| Compound | Space group | System | Functional | Remark | Result | expt. |
|---|---|---|---|---|---|---|
| Mo$_{3}$S$_{4}$ | R$\bar{3}$ | at a pressure of 3 GPa | SOGGA | - | calculated energy gap 0.00 eV | Mo3S4 (Mo6PbS8 type, R-3) at ambient pressure: band gap 0 eV (a metal, no gap) |
| GaCdSbTe | R3m | - | PET-OMAD-S (machine-learned potential) | - | E$_{form}$ -0.23 eV per atom | - |
| ZrTiSe4 | C2/m | - | MACE-MPA-0 (machine-learned potential) | - | E$_{form}$ -1.06 eV per atom | - |
| Zn$_{3}$Mg$_{4}$O$_{7}$ | R3m | - | DFT (r2SCAN) | - | electron band mass 0.37 m₀ | - |
| TiMgN$_{2}$ | Pnma | - | hybrid DFT (HSE06) | - | calculated E$_{g}$^dir 1.652 eV | - |
| In$_{4}$Au$_{9}$ | P$\bar{4}$3m | - | BEEF-vdW | - | mean atomic volume 20.2 Å^3/atom | volume 18.34 Å³/atom (diffraction) |
| SnZn3S2Se2 | Cmm2 | - | hybrid DFT (HSE06) | - | electron band mass 0.27 m₀ | - |
| Ca$_{4}$Mg$_{2}$As$_{2}$BiSb | Cm | uniaxial strain ε = +1% along [001] | DFT (LDA) | doubtful | electron band mass 0.14 m₀ | - |
| ZnCu$_{2}$Mn | P4/mmm | ε$_{biax}$ = -1% in the (001) plane | DFT (r2SCAN) | - | D(E) averaged from about 0.4 eV below to about 0.4 eV above E$_{F}$ 0.459 states/eV per atom; highest spin magnetic moment among all atomic sites 3.708 μ_B | - |
| C$_{5}$H$_{5}$BrClN | Pca2$_{1}$ | - | HSE06+D3(BJ) | - | calculated energy gap 4.09 eV | - |
| SnCo | Pm$\bar{3}$m | same cell size and shape as CoAl | MS2 | doubtful | magnetization M 0.30 Bohr magnetons per atom | - |
| Cd5SSeTe3 | Cm | +1.5% biaxial strain in the (001) plane | DFT (r2SCAN) | - | mean atomic volume 32.0 Å^3/atom | - |